{"compound": "SrRu2BGe2", "space_group": "P4/mmm, tetragonal", "method": "revTPSS", "DOS within ~0.4 eV of EF [states/eV per atom]": 0.400}
{"compound": "CsCrVCl6", "space_group": "P312, trigonal", "system": "(11-20)-oriented surface, film thickness 9.3 Å", "method": "PBEsol", "largest on-site spin moment [μB]": 3.110}
{"compound": "K2LiScCl6", "space_group": "I4/m, tetragonal", "system": "(100)-oriented surface, film thickness 13.8 Å", "method": "PBEsol", "surface formation energy [J m-2]": 0.29}
{"compound": "tungsten ditelluride (WTe2)", "space_group": "P-6m2, hexagonal", "system": "freestanding sheet, 3 layers thick", "method": "HSE06", "calculated Eg [eV]": 1.42, "measured": "WTe2 (1T' monolayer, Pmn21): band gap = 0.06 eV (monolayer, film, ARPES)"}
{"compound": "MoNi9Ga2", "space_group": "P4/mmm, tetragonal", "system": "neutral gallium antisite on the molybdenum site (GaMo), 48-atom cell, chemical potentials of the pure elements", "method": "PET-MAD-S 1.6 (machine-learned potential)", "energy of formation [eV]": -1.38}
{"compound": "Ni2CuAl2", "space_group": "R3m, rhombohedral", "system": "(11-20)-oriented surface, film thickness 5.3 Å", "method": "r2SCAN", "average nearest-neighbor distance ⟨dNN⟩ [angstrom]": 2.381, "slab thickness between the outermost nuclei [angstrom]": 4.196, "minimum nearest-neighbour distance [angstrom]": 2.312}
{"compound": "TaFe2Pt", "space_group": "I-4m2, tetragonal", "system": "(100)-oriented surface, film thickness 5.6 Å", "method": "HSEsol", "remark": "doubtful: it includes the strain energy of another functional's geometry", "surface formation energy [J m-2]": 2.69}
{"compound": "CsTlTeSe2", "space_group": "C2/m, monoclinic", "system": "(010)-oriented surface, film thickness 10.7 Å", "method": "PBEsol+D3(BJ)", "IP [eV]": 3.72}
{"compound": "SnSi7C2", "space_group": "Cm, monoclinic", "system": "neutral silicon vacancy defect (VSi) (site 4 of 7), calculated in a cell of 30 atoms", "method": "GFN1-xTB (tight binding)", "DOS within ~0.4 eV of EF [states/eV per atom]": 0.238}
{"compound": "V2CoNi5", "space_group": "I4/mmm, tetragonal", "method": "SevenNet-l3i5 (machine-learned potential)", "E_form [eV per atom]": -0.20}
{"compound": "MnCoGe", "space_group": "P63/mmc, hexagonal", "system": "bismuth-for-cobalt substitution (BiCo), 1 in every 12 substituted", "method": "PBEsol", "ΔE_sub [eV]": 4.15}
{"compound": "silver aluminium sulfide (AgAlS2)", "space_group": "P3m1, trigonal", "method": "HSE06", "calculated largest energy gap near the Fermi level [eV]": 2.856, "calculated E_LUMO − E_HOMO [eV]": 2.856, "measured": "AgAlS2 (chalcopyrite, I-42d): band gap = 3.13 eV"}